DFT results

TaGa2O4 [Imma] by r2SCAN => density 6.502 g/cm³, mean distance to the nearest neighbour 2.064 Å, lattice constant a 6.067 Å, lattice constant b 7.182 Å, lattice constant c 9.011 Å, mean distance from the Ta site to its 6 nearest neighbours 2.010 Å
Al4PBiSb2 [I-42m] by DD-r2SCANH => computed band gap 1.29 eV
GdOCl [P4/nmm], -3% uniaxial strain along [001] by r2SCAN => largest spin moment on one atom 6.755 μB, energy relative to the unstrained cell 3.344 meV/atom, uniaxial stress, positive in tension -1.989 GPa
Mg2PbO4 [C2/m] by mTASK => computed smallest direct gap 2.872 eV
LuTaO4 [Cmc21], +2% uniaxial strain along [001] by HSE06 => computed band gap 5.04 eV
Na2H4ScO4Cl [P4/nmm], on the lattice of Na2H4AlO4Cl by PBEsol => lowest optical phonon at the zone centre (negative if imaginary) 77.60 cm⁻¹, mean electronic relative permittivity 2.679, long-wavelength refractive index (mean over directions) 1.637, birefringence (extraordinary less ordinary index) -0.032
Nb2O5 [P-1], at 12 GPa by LDA => hole mass (harmonic mean over directions) 1.016 m_e
NbWPtCu [Pmm2] by r2SCAN => longest distance from Cu to its first shell of neighbours 2.834 Å
Al6PSb5 [Pmmm], at 6 GPa by LDA => density of states within about 0.4 eV of the Fermi level 0.458 states/eV per atom
Ca2LaYMg4Si4 [C2/m] by MACE-MPA-0 (machine-learned potential) => shear modulus (Hill average) 36.71 GPa, Young's modulus (Hill average) 88.27 GPa, Poisson's ratio (Hill average) 0.202, longitudinal speed of sound in a polycrystal 5.586 km/s, transverse speed of sound in a polycrystal 3.412 km/s, elastic Debye temperature 396.1 K
Ti3Pd5 [P4/mmm], at 20 GPa by HSE12s+SOC => density of states within about 0.2 eV of the Fermi level 0.463 states/eV per atom
HfZr4Zn [P4/mmm], +1.5% biaxial strain in the (100) plane by vdW-DF-cx => density of states within about 0.2 eV of the Fermi level 1.326 states/eV per atom
Ag2Al2STe3 [P1], P1 order with 50% unlike pairs by LDA (remark: doubtful: it includes the strain energy of another functional's geometry) => energy relative to the C2 order 1.096 meV/atom
SnI4 [I-42m] by HSE06+D3 => computed band gap 2.97 eV; vs lab value: SnI4 (Pa-3): optical gap 2.6 eV (film, UV-vis absorption)
PdIn5 [P4/mmm], +1.5% uniaxial strain along [110], other dimensions held by r2SCAN+rVV10 => computed band gap 0.00 eV
W6CoPtNi4 [Amm2], on the lattice of Fe6CoPtNi4 by HSE06 => computed band gap 0.00 eV
γ-Ti3O5 [C2/c], +3% shear strain between [010] and [100] by GFN1-xTB (tight binding) => computed band gap 0.00 eV; vs lab value: unstrained Ti3O5 (C2/m): band gap 0.14 eV
UAsTe [P4/nmm], +4.5% biaxial strain in the (001) plane, other dimensions held by PBEsol => lowest optical phonon at the zone centre (negative if imaginary) 45.63 cm⁻¹
MgGa2SnO6 [R3] by PBEsol => formation energy -2.07 eV per atom
C12Cl8N4Se2 [C2/m] by r2SCANh (remark: doubtful: a missing or small moment may come from starting with too little spin, or none) => computed band gap 0.57 eV
Sr3MnN3 [P63/m], +1% biaxial strain in the (0001) plane by LDA => density of states within about 0.4 eV of the Fermi level 0.496 states/eV per atom, largest spin moment on one atom 1.020 μB
Sr2AlNbO6 [Fm-3m] by HSE06 => lattice constant a 5.496 Å, lattice constant c 7.773 Å, density 5.532 g/cm³, mean distance to the nearest neighbour 2.087 Å; vs lab value: a = 7.779 Å (295 K, X-ray powder diffraction)
Ba4GeTeIBr [Imma], Imma order with 50% unlike pairs by SevenNet-l3i5 (machine-learned potential) => formation energy -1.49 eV per atom
Hf4ZrN4 [I4/m], -1.5% biaxial strain in the (001) plane, other dimensions held by HSE06 (remark: doubtful: the average over energy may be far from the value at the Fermi level itself, and can even change the other way) => density of states within about 0.2 eV of the Fermi level 0.355 states/eV per atom
tetragonal MoGe2, -1.5% uniaxial strain along [100] by PBEsol+DMFT => largest lasting moment of a d shell in the paramagnet 0.000 μB, largest instantaneous moment of a d shell 1.711 μB, mass enhancement of the quasiparticles 1.070
CsLiIrCl6 [P312] by LDA (remark: doubtful: it includes the strain energy of another functional's geometry) => formation energy -1.39 eV per atom
K2H2Te [C2/c] by AM05 (remark: doubtful) => electron effective mass 0.48 electron masses
Sr2Bi2O2Se3 [C2/m], +3% biaxial strain in the (001) plane by r2SCAN => computed smallest direct gap 1.446 eV
Pb2STe [C2/m] by PBEsol => energy relative to the C2/m order -14.66 meV/atom
Rb2NaSbO4 [I-4] by PBEsol => lowest optical phonon at the zone centre (negative if imaginary) 33.41 cm⁻¹, mean electronic relative permittivity 2.853, long-wavelength refractive index (mean over directions) 1.689, birefringence (extraordinary less ordinary index) -0.012
LaPt2Ga2 [P4/nmm] by vdW-DF2 => density of states within about 0.2 eV of the Fermi level 0.743 states/eV per atom
LaPtAlGe [Cmcm], -2% uniaxial strain along [010] by PBEsol => density of states within about 0.2 eV of the Fermi level 0.624 states/eV per atom, energy relative to the unstrained cell 2.472 meV/atom, uniaxial stress, positive in tension -1.908 GPa